Computed values

Crystal & Symmetry & Case & expt. & Functional & Remark & Result \\
\hline
Na$_{4}$OBr$_{2}$ (001) surface & No. 139 & d$_{slab}$ = 7.3 Å & - & DFT-LDA & - & average nearest-neighbor distance 2.459 Å; slab thickness d between the centres of the outermost atoms 4.467 Å; closest atom–atom distance 2.197 Å \\
Zr2Si & I4/mcm & (101) surface, 10.3 Å film & - & DFT (PBEsol) & - & density of states within about 0.2 eV of the Fermi energy 0.790 states/eV per atom \\
boron nitride & No. 187 & nanosheet, 2L & - & DFT-LDA & - & cleavage energy E$_{cl}$ 0.16 J/m2 \\
Hg$_{2}$Ca$_{3}$ (100) surface & No. 127 & d$_{slab}$ = 4.2 Å & - & DFT (PBEsol) & - & density of states within about 0.2 eV of the Fermi energy 0.850 states/eV per atom \\
CuPt-type In$_{0.5}$Ga$_{0.5}$As & - & - & In0.5Ga0.5As (alloy, F-43m): band gap 0.72 eV (polycrystal, 300 K, direct, n = 5e16 to 2.5e18 cm-3, photoconductivity) & HSEsol & - & calculated band gap 0.38 eV \\
tantalum disilicide & No. 153 & neutral vacant Ta site, 27-atom host supercell & - & DFT (PBEsol) & - & density of states within about 0.4 eV of the Fermi energy 0.291 states/eV per atom \\
Ba2ZrSnO6 & P4/mmm & - & - & DFT (PBE) & - & lattice constant a 4.218 Å; c lattice constant 8.365 Å; theoretical density 6.478 g/cm³; average nearest-neighbor distance 2.267 Å; average distance between Zr and its 6 nearest neighbours 2.109 Å \\
PdCo3Ni3AgIn4 & Pm & - & - & DFT (PBE) & - & formation energy per atom 0.11 eV per atom \\
zinc blende Si$_{0.5}$Ge$_{0.5}$ (110) surface & - & hydrogen-terminated film, 3.9 Å thick & Si0.5Ge0.5 (alloy, amorphous): optical gap 1.43 eV (film, hydrogenated a-Si,Ge:H, about 50 at.% Ge, magnetron sputtered, Tauc plot) & PBE0@PBE & - & calculated band gap 3.54 eV \\
GaInS$_{3}$ (10$\bar{1}$0) surface & No. 155 & d$_{slab}$ = 3.7 Å & - & PBE+D4 & - & VBM depth below vacuum 6.32 eV \\
C15 Zn$_{2}$Hf & No. 227 & - & - & vdW-DF-cx & doubtful & density of states within about 0.4 eV of the Fermi energy 0.886 states/eV per atom \\
NiCu4 & C2/m & - & - & MACE-MPA-0 (machine-learned potential) & - & average volume per atom 11.8 Å³ per atom \\
hexagonal zinc(II) selenide (10$\bar{1}$0) surface & - & d$_{slab}$ = 10.4 Å & ZnSe (F-43m): surface energy 0.6 J/m² ((110) face, fracture energy, fracture experiments) & DFT (PBE) & doubtful: it includes the strain energy of another functional's geometry & surface energy σ 0.34 J/m2 \\
cubic La2O3 & Ia-3 & neutral O vacancy, 40-atom cell, La-rich & - & PET-OMat-S (machine-learned potential) & - & ΔE$_{f}$ 0.19 eV \\
Ru & Fm-3m & (110) surface, 6.7 Å film & - & DFT (PBE) & doubtful: it includes the strain energy of another functional's geometry & surface energy σ 2.80 J/m2 \\
Ca2WN2 & C2/m & (010) surface, 7.8 Å film & - & RPBE & - & calculated band gap 0.00 eV \\
SnGeSi & No. 5 & - & - & DFT (PBEsol) & - & lattice constant a 7.184 Å; lattice parameter b 12.50 Å; c lattice constant 4.104 Å; theoretical density 4.818 g/cm³; average nearest-neighbor distance 2.468 Å; average distance between Sn and its 4 nearest neighbours 2.688 Å \\
2H-WSSe & No. 186 & nanosheet, 2L & - & GLLB-SC & - & hole effective mass (harmonic mean over directions) 1.064 m0 \\
GeHf$_{2}$O$_{6}$ & No. 21 & - & - & DFT (PBE) & - & average volume per atom 22.4 Å³ per atom \\
Sn2CuO3 & P4/nmm & - & - & rev-vdW-DF2 & - & density of states within about 0.4 eV of the Fermi energy 0.219 states/eV per atom \\
Mg$_{3}$Au & No. 194 & - & volume 19.72 Å³/atom (diffraction) & EAM (force field) & - & average volume per atom 20.6 Å³ per atom \\
ordered ZnS$_{0.5}$Se$_{0.5}$ (010) surface & No. 8 & d$_{slab}$ = 7.8 Å & - & DFT (PBEsol) & - & VBM depth below vacuum 5.96 eV \\
IrRu$_{3}$O$_{8}$ & No. 10 & - & - & DFT (r2SCAN) & - & average volume per atom 10.5 Å³ per atom \\
lutetium dihydride & - & (111)-cut slab, about 14 Å thick, with iodine in place of the outermost hydrogen & - & DFT (PBEsol) & - & vacuum work function 3.54 eV \\